DFT results

* kyanite-type Al2GeO5, Cl in an interstitial position (Cl_i): the study of a defect (r²SCAN, against HSE06's band edges) defect formation energy at mid-gap under the most favorable growth conditions 7.14 eV, interstitial incorporation energy of chlorine from its elemental phase, with the Fermi level at the centre of the band gap 5.94 eV
* (110)-oriented Ta2Hf2Cu3O12 surface (Pn-3, no. 201): r²SCAN+U (remark: may be polar) surface energy 1.57 J/m^2
* M-TaSmO4: r²SCAN (remark: without LO-TO splitting) top zone-centre optical mode 812 cm^-1
* ordered Ge0.125Si0.875C (F-43m, no. 216): r²SCAN+rVV10 average volume per atom 10.5 Å³/atom
* Zr7AuSr16O32 (P-1, no. 2): r²SCAN0 (remark: the magnetic order is undecided) magnetic moment 0.02 Bohr magnetons per atom
* Ti6Ga6Zn11O32 (R-3m, no. 166): HSE computed band-gap energy 3.85 eV
* AlGeTe (R-3m): HSE computed lowest direct bandgap 1.24 eV, computed band gap with SOC 1.18 eV
* (331)-oriented Pd6Ca2B surface (Fm-3m, no. 225): r²SCAN surface energy 1.47 J/m^2
* Sr3WN4 (P-421c): G0W0@r²SCAN (with r²SCAN's spin-orbit coupling added) smallest direct bandgap in single-shot GW (G₀W₀) with spin–orbit effects 3.60 eV, computed direct QP gap minus fundamental QP gap (G_0W_0, SOC included) 0.12 eV
* NiTe2 (Pa-3, no. 205): r²SCAN magnetic moment 0.00 Bohr magnetons per atom
* (10-2)-oriented Mg4CuO5 surface (C2/m, no. 12): r²SCAN+U surface energy 0.90 J/m^2
* AgYOTe (P4/nmm, no. 129): r²SCAN magnetic moment 0.00 Bohr magnetons per atom
* MoSeS (Pmma): r²SCAN average volume per atom 20.4 Å³/atom
* Sr2NaAsO4 (Pmn2_1, no. 31): HSE computed band-gap energy 4.62 eV
* NaSbSe2 (Fd-3m): r²SCAN+rVV10 mass per unit volume 4.99 g/cc, signed distance to the hull of all other phases (positive above) 26 meV per atom, cohesive energy (E_coh) 3.05 eV/atom; vs experimental value: NaSbSe2 (β, NaCl type, high-temperature modification, Fm-3m): density = 4.73 g/cm³ (X-ray density)
* Nb12KC8Se8 (P-3m1, no. 164): r²SCAN magnetic moment 0.00 Bohr magnetons per atom
* Sn12Ti3TeO32 (Fmmm, no. 69), element: Te: a learned potential, harmonic, on a structure that the potential relaxed and DFT didn't frequency of the softest zone-centre optic mode with a machine-learning interatomic potential (negative when imaginary) 49 cm^-1, maximum phonon frequency at Γ from a machine-learned interatomic potential (no NAC) 794 cm^-1, MLIP-predicted frequency of the softest cell-doubling mode (negative for an unstable mode) 36 cm^-1, largest imaginary phonon frequency from a machine-learning potential (given as negative, 0 if none) 0 cm^-1, maximum phonon frequency (machine-learning potential) 802 cm^-1, average phonon frequency from a machine-learning interatomic potential 384 cm^-1
* AgSnF6 (P-1): r²SCAN mass per unit volume 4.86 g/cc, signed distance to the hull of all other phases (positive above) -33 meV per atom, cohesive energy (E_coh) 3.60 eV/atom
* Al3Hf7B20 (P6/mmm, no. 191): r²SCAN mass per unit volume 9.01 g/cc, signed distance to the hull of all other phases (positive above) 34 meV per atom, cohesive energy (E_coh) 6.70 eV/atom, DOS at EF 0.12 per eV per atom
* (100)-oriented ordered Na0.875Li0.125 surface (Fm-3m, no. 225): r²SCAN surface energy 0.24 J/m^2
* Nb6O (Pmma), (010) surface: r²SCAN surface energy 2.20 J/m^2
* TcAl6Si16SeO48 (P1, no. 1): r²SCAN+rVV10 compression modulus 58 GPa
* (01-1)-oriented Ga4InHg4KSe6S6 surface (P1, no. 1): r²SCAN surface energy 0.34 J/m^2
* VMn4Co14 (P-1): r²SCAN compression modulus 183 GPa
* Pr2TiN3 (C2/c), (010) surface: r²SCAN surface energy 1.11 J/m^2
* ZrCaCs2Te4 (P2/m, no. 10): r²SCAN compression modulus 28 GPa
* In2Sc5Cu3S10 (P3m1, no. 156): r²SCAN+rVV10 magnetic moment 0.00 Bohr magnetons per atom
* Mo11CoSr12O48 (C2, no. 5): r²SCAN+U magnetic moment 0.01 Bohr magnetons per atom
* rock-salt SrO (Fm-3m): G0W0 with spin-orbit coupling computed band-gap energy 5.60 eV; vs experimental value: band gap = 6.0 eV
* ReCuO4 (Fd-3m, no. 227): r²SCAN+U compression modulus 75 GPa; vs experimental value: ReCuO4 (I41cd): bulk modulus = 26 GPa (295 K, synchrotron X-ray diffraction in a diamond anvil cell with helium)
* CsRbNi18In16Sb4 (R3m): r²SCAN+rVV10 mass per unit volume 7.52 g/cc, signed distance to the hull of all other phases (positive above) 47 meV per atom, cohesive energy (E_coh) 3.82 eV/atom, DOS at EF 0.48 per eV per atom
* MgNi2O4 (I41/amd): r²SCAN+U magnetic moment 0.29 Bohr magnetons per atom